Simulation summary

At the DFT (PBE) level, RbCaBr2I (space group Pmma) (-1.2% uniaxial strain along [001]) shows a strain-induced change in total energy of 0.388 meV/atom and a longitudinal stress in uniaxial tension (+) or compression (−) of -0.237 GPa.

According to DFT (PBE), rhombohedral VWN2 (space group R-3m, #166) (under 5 GPa) (remark: doubtful) has a dilatation ΔV/V of -1.438 %.

At the DFT-LDA level, tetragonal ZnGeO2 (space group P4mm, #99) shows a calculated E_g^dir of 1.157 eV.

At the vdW-DF-C09 level, C15 HfZn2 (space group Fd-3m, #227) shows a cell volume per atom of 16 Å^3/atom. When HfZn2 (Fd-3m) is measured, the volume is 16.34 Å³/atom (diffraction).

According to DFT (PBEsol), tetragonal YInN2 (space group P4/mmm, #123) (under 3 GPa) has a cell volume per atom of 13 Å^3/atom.

At the PET-MAD-S 1.6 (machine-learned potential) level, tetragonal In2AlP3 (space group I-4m2, #119) shows a cell volume per atom of 24 Å^3/atom.

At the GFN1-xTB (tight binding) level, orthorhombic ordered Sn0.2Si0.8C (space group Imm2, #44) (+1% (001) biaxial strain, out-of-plane dimension fixed) shows a strain-induced change in total energy of 3.228 meV/atom and a mean in-plane normal stress in the tension-positive convention of 4.350 GPa.

At the DFT (PBE) level, tetragonal Mn6FeNi7 (space group P4/mmm, #123) (-4.5% (001) biaxial strain, out-of-plane dimension fixed) (remark: doubtful) shows a strain-induced change in total energy of 53.93 meV/atom.

At the RPBE level, hexagonal Ti3Ir3GeSi2 (space group P-62m, #189) (with the lattice vectors of Ti3Co3GeSi2) shows a calculated electronic band gap of 0.0 eV.

At the RPBE level, ZnGeN2 (space group R3m) (at 10 GPa) (remark: without LO-TO splitting) shows a maximum zone-center phonon frequency (no LO-TO splitting) of 769 1/cm. In experiments on ZnGeN2 (Pna21) at ambient pressure, the highest zone-centre phonon is 785.9 cm⁻¹ (single crystal, polarized micro-Raman).

According to DFT-LDA, GaIn2BN4 (space group Pm) has a hole eff. mass (directional harmonic avg.) of 0.300 m₀.

At the DFT-LDA level, trigonal Sn5Si7 (space group P3m1, #156) (-0.8% (10-10) biaxial strain) shows a cell volume per atom of 24 Å^3/atom.